Computed values

* GaAl (R-3m), Sn substituting for Ga, 25% Sn: vdW-DF-cx (remark: doubtful: the k-mesh, or the interpolation on it, may be too coarse) density of states within about 0.4 eV of the Fermi level 0.403 states/eV per atom
* MgCdTe2 (R3m), neutral Mg-on-Cd antisite, 28-atom cell: PBEsol calculated widest gap near the Fermi level 1.426 eV, calculated gap between filled and empty levels 1.426 eV
* ordered Sn₀.₅Ge₀.₅Se (Pmc2₁): LDA volume 23.3 Å³/atom
* LuNbSe6 (Pm): WC (remark: doubtful: it includes the strain energy of another functional's geometry) formation energy -0.87 eV/atom
* rutile ruthenia, Bi dopant on a Ru site, 25% Bi doping: rev-vdW-DF2 density of states within about 0.4 eV of the Fermi level 0.655 states/eV per atom
* Cu2Al3 (P-3m1), (0001) surface, 10.0 Å film: LDA (remark: doubtful: it includes the strain energy of another functional's geometry) surface energy 1.43 J/m2
* RuCoNi2Si8 (P2/m): LDA density of states within about 0.4 eV of the Fermi level 0.285 states/eV per atom
* TaWGe2Si2 (Amm2), Ga substituting for Ge (next to 5 Si, 2 Ta and 3 W), 1 in 12: PET-OMAD-S (machine-learned potential) substitution energy 0.14 eV
* intermetallic RuRh₅ (100) (C2/m), 22.7 Å thick film: PBE (remark: doubtful: it includes the strain energy of another functional's geometry) surface energy 2.30 J/m2
* strontium magnesium iron hydride (SrMg₂FeH₈) (P3̄m1), neutral vacant H site (next to 1 Fe), calculated in a cell of 36 atoms: SCAN net spin moment of the cell 1 μB, largest spin moment on one atom 0.507 μB
* gallium aluminum nitride (GaAl₂N₃) (P3m1), neutral Al on the Ga site (site 1 of 2), relative to the pure elements, supercell of 48 atoms: MACE-MPA-0 (machine-learned potential) formation energy -1.88 eV
* manganese ruthenium phosphide (MnRuP₂) (Pmc2₁), (010) slab, 12.2 Å thick film: r²SCAN+rVV10 density of states within about 0.2 eV of the Fermi level 0.571 states/eV per atom, spin polarisation near the Fermi level -18.19 %, largest spin moment on one atom 2.348 μB
* Nb2MoN3 (Cmcm): LDA density of states within about 0.4 eV of the Fermi level 0.322 states/eV per atom, shear modulus (Hill average) 203.2 GPa, Young's modulus (Hill average) 515.3 GPa, Poisson's ratio (Hill average) 0.268, longitudinal speed of sound in a polycrystal 8.481 km/s, transverse speed of sound in a polycrystal 4.775 km/s
* ordered Zr₀.₅Ti₀.₅O₂ (100) (Pmma), 3.9 Å thick film: LDA+U ionization energy 7.29 eV
* TiVP₂Te₆ (C2), Se dopant on a P site, 25% Se doping: optB86b-vdW density of states within about 0.4 eV of the Fermi level 0.629 states/eV per atom, spin polarisation near the Fermi level 25.77 %, net spin moment of the cell 3.711 μB, largest spin moment on one atom 1.905 μB
* CdI2-type magnesium diiodide (P3̄m1), nanosheet, thickness of 3 layers: PBE+D3(BJ) ionization energy 6.33 eV
* HfSeTe (P3m1), nanosheet, thickness of 4 layers: PBE density of states within about 0.2 eV of the Fermi level 0.208 states/eV per atom
* yttrium manganese silicide (YMnSi) (P4/nmm): PBE net magnetic moment 0.62 μB/atom
* Si (elemental silicon) (C2/m), (001) slab, slab thickness 17.3 Å, H-passivated: vdW-DF-C09 calculated band gap 0.71 eV; vs experiment: bulk Si (cubic, Fd-3m): band gap = 1.12 eV (298 K)
* HfTiSiGeO8 (I-4m2): PBE transverse speed of sound in a polycrystal 3.995 km/s, elastic Debye temperature 599.7 K
* vacancy-ordered double perovskite cesium hexachlorotellurate(IV): PET-MAD-S 1.6 (machine-learned potential) volume 32.6 Å³/atom; vs experiment: volume = 31.65 Å³/atom (diffraction)
* VOCl (Pmmn), sheet, 2 layers: rev-vdW-DF2 cleavage energy 0.22 J/m2
* gallium aluminum antimonide (Ga₂AlSb₃) (P3m1), (112̄0) slab, 6.5 Å thick film: r2SCAN ionization energy 4.84 eV
* BiSbSeTe₂ (R3m): PBE+D3 formation energy -0.24 eV/atom